Computed values

Sc₄PtAu₃Sn₃Sb (R3m, rhombohedral) | r2SCAN+rVV10 | average volume per atom: 22.0 Å3/atom
K₄Pd₂TeSe₂S (Pmm2, orthorhombic) | vdW-DF3-opt2 | average volume per atom: 27.0 Å3/atom
K₃As₇ (potassium arsenide) (Cmc2₁, orthorhombic) | DFT (r2SCAN) | average volume per atom: 34.5 Å3/atom
Sr₂Bi₂ZnTi₃O₁₂ (Cm, monoclinic) | r2SCANh | average volume per atom: 13.3 Å3/atom
alpha-lead(IV) oxide (Pbcn, orthorhombic) | r2SCAN+rVV10 | average volume per atom: 13.5 Å3/atom; vs expt.: volume 13.49 Å³/atom (diffraction)
Ba₃Ga₂Ge₄ (barium gallium germanide) (C2/m, monoclinic) | DFT (r2SCAN) | average volume per atom: 27.1 Å3/atom
Heusler Pd₂HfAl | DFT (r2SCAN) | average volume per atom: 16.3 Å3/atom
CuNi₃O₄ (copper nickel oxide) (I4/mmm, tetragonal) | r2SCAN+U | average volume per atom: 9.2 Å3/atom
CaTiCl₆ (calcium titanium chloride) (R3̄, rhombohedral) | r2SCAN+rVV10 | average volume per atom: 24.5 Å3/atom
IrBO₃ (R3̄c, rhombohedral) | DFT (r2SCAN) | average volume per atom: 9.2 Å3/atom
Ag₃PSe₄ (P4̄3m, cubic) | hybrid DFT (HSE06) | average volume per atom: 25.7 Å3/atom
Zr-Pd-Hg compound Zr₂Pd₃Hg (P4mm, tetragonal) | DFT (r2SCAN) | average volume per atom: 18.1 Å3/atom